Crystal  Space group  Case  Functional  Remark  Result  observed
chalcopyrite zinc silicon nitride  -  -  HISS  -  calculated smallest direct gap 5.467 eV  -
Sc3Mn2Pd  P4/mmm  -  DFT-PBEsol  -  energy of formation -0.22 eV per atom  -
hexagonal strontia (SrO)  P6₃/mmc, hexagonal  initialized in the P63/mmc phase  rigid-ion Morse (force field)  -  volume 21.0 Å³ per atom  SrO (Fm-3m): volume = 17.19 Å³/atom (298 K, diffraction)
monoclinic intermetallic HfTa₃Rh₄  Cm, monoclinic  (001)-plane biaxial strain: -0.8%  optB86b-vdW  -  calculated band gap 0.00 eV  -
trigonal hafnium aluminum silicide (HfAlSi)  P3₂12, trigonal  -  hybrid DFT (HSE06)  -  calculated band gap 0.00 eV  -
orthorhombic aluminum hafnium titanium oxide (Al₄HfTiO₁₀)  Amm2, orthorhombic  -  DFT-PBEsol  -  transverse speed of sound in a polycrystal 4.355 km/s; elastic Debye temperature 658.5 K  -
2H-tungsten diselenide  -  applied [1-100]–[11-20] shear of +2.25%  rVV10  without LO-TO splitting  top optical phonon 290 cm⁻¹  unstrained WSe2 (P63/mmc): highest zone-centre phonon = 310 cm⁻¹ (resonant Raman scattering)
monoclinic intermetallic AgCuAl  Cc, monoclinic  -  DFT-PBEsol  -  density of states within about 0.2 eV of the Fermi level 0.289 states/eV per atom; shear modulus (Hill average) 38.99 GPa; Young's modulus (Hill average) 106.3 GPa; Drude plasma energy (mean over directions) 7.760 eV; resistivity times mean free path, ρλ (mean over directions) 8.783 10⁻¹⁶ Ω m²; Poisson's ratio (Hill average) 0.363  -
monoclinic CdZnK₂STe₂  Cm, monoclinic  -  DFT (r2SCAN)  -  volume 31.7 Å³ per atom  -
orthorhombic Zn₂Cd₃Se₂Te₃  Imm2, orthorhombic  under biaxial strain of +2% in the (010) plane, other dimensions fixed  hybrid DFT (HSE06)  -  mean distance to the nearest neighbour 2.704 Å; shortest distance from Te to its first shell of neighbours 2.686 Å; longest distance from Te to its first shell of neighbours 2.850 Å  -
rhombohedral lithium niobium bismuth oxide (Li₂NbBiO₆)  R-3, rhombohedral  -  SevenNet-0 (machine-learned potential)  -  shear modulus (Hill average) 57.97 GPa; Young's modulus (Hill average) 144.0 GPa; elastic constant C11 172.0 GPa; elastic constant C12 47.58 GPa; elastic constant C13 60.34 GPa; elastic constant C33 158.5 GPa  -
tetragonal Tl₂CaGeSe₄  I-42m, tetragonal  -  BEEF-vdW  -  lowest optical phonon at the zone centre (negative if imaginary) 26.26 cm⁻¹  -